trigonal LaYO3 (P3m1, trigonal) (P = 10 GPa) was studied in SevenNet-0 (machine-learned potential), where its volume equals 14.2 Å³/atom.
tetragonal BaEuSn2O6 (P4/mmm, tetragonal) was studied in PET-OMat-S (machine-learned potential), where its volume equals 14.3 Å³/atom.
MoSi2C3 (P3m1) was studied in GGA-PBEsol, where its volume equals 11.2 Å³/atom.
rhombohedral Ba3Ag2 (R-3, rhombohedral) (uniaxially strained by -1% along [11-20]) was studied in GGA-PBEsol, where its volume equals 38.7 Å³/atom.
Within GGA-PBEsol, beta-LaSc3B4O12 (R32, rhombohedral) (uniaxially strained by -3% along [1-100]) is found to have a volume of 10.9 Å³/atom. Experimentally, unstrained LaSc3B4O12 (Cc) has a volume of 11.10 Å³/atom (diffraction).
Within PET-MAD-S 1.6 (machine-learned potential), orthorhombic ordered Ta0.5Nb0.5P (Imm2, orthorhombic) (uniaxially strained by +0.75% along [010]) is found to have a volume of 15.9 Å³/atom.
Within EAM (force field), rhombohedral Al3Ni2 (R-3m, rhombohedral) (remark: doubtful: it relaxed to a cell whose proportions differ from the given one's by over 8%) is found to have a volume of 14.4 Å³/atom.
Within LDA, wurtzite InSb (P63mc) (-2% biaxial strain in the (0001) plane) is found to have a volume of 32.7 Å³/atom. Measurements on unstrained InSb (F-43m) find a volume of 33.85 Å³/atom (diffraction).
Within GGA-PBEsol, Pb2HfSnO6 (Fm-3m) is found to have a volume of 13.7 Å³/atom.
Within PBE+U, monoclinic BaCr2Sb2O7 (C2, monoclinic) is found to have a volume of 18.9 Å³/atom.
hexagonal InZn4VO7 (P63/mmc, hexagonal) was studied in PBE+U, where its volume equals 12.5 Å³/atom.
TaN (P-62m) (+3% biaxial strain in the (0001) plane) was studied in PET-OMAD-S (machine-learned potential), where its volume equals 11.8 Å³/atom. Experimentally, unstrained TaN (P-62m) has a volume of 11.34 Å³/atom (diffraction).
MgCd2HgO4 (R3m) was studied in GGA-PBEsol, where its volume equals 15.4 Å³/atom.
Within LDA, orthorhombic NiAuSn8 (C222, orthorhombic) ((001) in-plane biaxial strain of +1%) is found to have a volume of 23.2 Å³/atom.
Within r²SCAN, VNbC2 (R-3m) is found to have a volume of 10.1 Å³/atom.
trigonal AgSbSe2 (P3m1, trigonal) (P = 4 GPa) was studied in r²SCAN, where its volume equals 27.7 Å³/atom.
hexagonal Re3Mn3Pt2 (P-6m2, hexagonal) was studied in GGA-PBEsol, where its volume equals 13.2 Å³/atom.
Within GFN1-xTB (tight binding), rhombohedral ordered Ga0.5Al0.5P (R3m, rhombohedral) ((11-20) in-plane biaxial strain of +3%) is found to have a volume of 22.9 Å³/atom.
B2 CuPd (Pm-3m, cubic) was studied in revPBE, where its volume equals 14.0 Å³/atom. Experimentally, CuPd (Pm-3m) has a volume of 13.34 Å³/atom (diffraction).
rhombohedral CsMnCl3 (R3m, rhombohedral) was studied in GGA-PBEsol, where its volume equals 26.5 Å³/atom. Measurements on it find a volume of 28.11 Å³/atom (diffraction).
trigonal GeBrI (P3m1, trigonal) was studied in rev-vdW-DF2, where its volume equals 32.4 Å³/atom.
hexagonal Cs2RbV2F9 (P63/mmc, hexagonal) was studied in PBE+U, where its volume equals 19.3 Å³/atom.
Within vdW-DF, AuAg (Pm-3m) is found to have a volume of 18.9 Å³/atom.
monoclinic ScLuO3 (C2/m, monoclinic) was studied in GGA-PBE, where its volume equals 12.4 Å³/atom.
trigonal InBPAs (P3m1, trigonal) ((10-10) in-plane biaxial strain of -1.6%) was studied in PET-OMAD-S (machine-learned potential), where its volume equals 18.7 Å³/atom.
rhombohedral GePb9 (R3m, rhombohedral) was studied in LDA, where its volume equals 38.0 Å³/atom.
cubic K3Bi was studied in GGA-PBEsol, where its volume equals 38.9 Å³/atom. As measured, K3Bi (P63/mmc) has a volume of 45.17 Å³/atom (diffraction).
Within PET-MAD-S 1.6 (machine-learned potential), HfTi2TaSi8 (Pm) (at 2 GPa) is found to have a volume of 14.5 Å³/atom.
Within PBE+U, tetragonal Rb2Gd2Ti3O10 (I4/mmm, tetragonal) is found to have a volume of 13.7 Å³/atom.
monoclinic ordered Cd0.25Hg0.25Zn0.5S (Cm, monoclinic) ((010) in-plane biaxial strain of -1.2%) was studied in PET-OMat-S+D3(BJ) (machine-learned potential), where its volume equals 22.1 Å³/atom.
tetragonal ordered Ba0.5Sr0.5HfO3 (P4/mmm, tetragonal) was studied in LDA, where its volume equals 13.7 Å³/atom.
tetragonal Gd2O3 (P-4m2, tetragonal) was studied in GGA-PBEsol, where its volume equals 15.9 Å³/atom. When Gd2O3 (Ia-3) is measured, the volume is 15.70 Å³/atom (diffraction).